In$_3$CuK$_2$Se$_6$ (No. 15) / LDA / E$_{form}$ -0.73 eV/atom
rocksalt CrN (No. 225) / PBEsol+U, on the crystal relaxed again in that (remark: from a repeat of the vibrations alone) / ν$_{TO}$(Γ) 435 cm-1
spinel Sn3N4 (Fd-3m) / rVV10 / bulk modulus B$_0$ 149 GPa [lab value: bulk modulus 149 GPa (γ, spinel, equation of state)]
MnBaO$_3$ (No. 186), on the r2SCAN+U structure / r²SCAN+U with independent particles and G0W0's gap, at 589 nm / n 2.20 / birefringence 0.258
marcasite-type RuAs$_2$ / revTPSS / a-axis lattice constant 5.434 Å / lattice parameter b 6.187 Å / lattice parameter c 2.958 Å [lab value: a = 5.428, b = 6.183, c = 2.969 Å (diffraction, on the paper's own axes)]
L12 Rh$_3$Ta, on the r2SCAN structure / RPA / crystal cohesive energy 6.87 eV/atom
ReB$_4$ (No. 194) / B3LYP / second-order elastic constant C$_{33}$ 1025 GPa / second-order elastic constant C$_{44}$ 171 GPa / second-order elastic constant C$_{66}$ 239 GPa
Ti$_4$AlN$_3$ (No. 194) / AM05 / a-axis lattice constant 2.958 Å / lattice parameter c 23.274 Å [lab value: a = 2.99, c = 23.37 Å]
Ta$_2$K$_3$AsSe$_{11}$ (No. 9) / BEEF-vdW / a-axis lattice constant 15.278 Å / lattice parameter b 13.433 Å / lattice parameter c 10.199 Å / β 99.70 °
FeGeO$_6$H$_6$ (No. 1) / optB86b-vdW / net spin moment 0.29 μ_B/atom
B2 HfRu (Pm-3m) / PBEsol / E$_{form}$ -0.77 eV/atom [lab value: formation enthalpy -184 kJ/mol (by calorimetry)]
Rb4Ge(P2Se6)2 (Pca21) / LDA / a-axis lattice constant 13.877 Å / lattice parameter b 7.002 Å / lattice parameter c 23.695 Å [lab value: a = 14.188, b = 7.357, c = 24.291 Å (293 K, diffraction, on the paper's own axes)]
c-Zr3N4 (I-43d), on the r2SCAN structure / DD-RSH-CAM with spin-orbit coupling / computed band gap E$_g$ 1.41 eV [lab value: band gap 1.6 eV (cubic Th3P4 type, direct; spectroscopy combined with theory, soft X-ray spectroscopy)]
CuSe$_3$Br (No. 53) / PBEsol, Reuss's bound at 300 K, on the crystal relaxed again in that / bulk modulus B$_0$ 13 GPa
PdErSb (No. 216) / vdW-DF2 / second-order elastic constant C$_{33}$ 107 GPa / second-order elastic constant C$_{44}$ 37.0 GPa / second-order elastic constant C$_{66}$ 37.0 GPa
Pd$_3$Gd (No. 221) / optB86b-vdW / V/N 17.3 Å³ per atom [lab value: volume 16.98 Å³/atom (diffraction)]
double perovskite WNiBa$_2$O$_6$ / vdW-DF3-opt2 / V/N 13.1 Å³ per atom [lab value: volume 13.11 Å³/atom (diffraction)]
cubic AlAs, on the r2SCAN structure / LC-ωPBE / computed minimum direct band gap 7.40 eV [lab value: smallest direct gap 2.95 eV (cubic)]
rhombohedral Sb$_2$Te$_3$ (No. 166) / optB88-vdW / second-order elastic constant C$_{33}$ 28.6 GPa / second-order elastic constant C$_{44}$ 19.4 GPa / second-order elastic constant C$_{66}$ 25.3 GPa
Ba2BiInS5 (Cmc21) / r²SCAN0 / E$_{form}$ -1.55 eV/atom
strontianite (SrCO3) (Pnma) / B3LYP / bulk modulus B$_0$ 59 GPa [lab value: bulk modulus 59 GPa (strontianite (aragonite type), single crystal, 298 K, adiabatic, from single-crystal stiffnesses, Brillouin spectroscopy)]
tetragonal Mn2B (I4/mcm) / PBEsol (remark: in its own antiferromagnetic order) / net spin moment 0.00 μ_B/atom
orthorhombic SiP / r2SCAN / E$_{form}$ -0.19 eV/atom [lab value: formation enthalpy -15 kcal/mol, or -0.325 eV/atom]
scheelite-type MoCaO$_4$ / BEEF-vdW / bulk modulus B$_0$ 67 GPa [lab value: bulk modulus 80.17 GPa (tetragonal, single crystal, 298 K, Hill average of single-crystal constants, adiabatic, ultrasonic pulse)]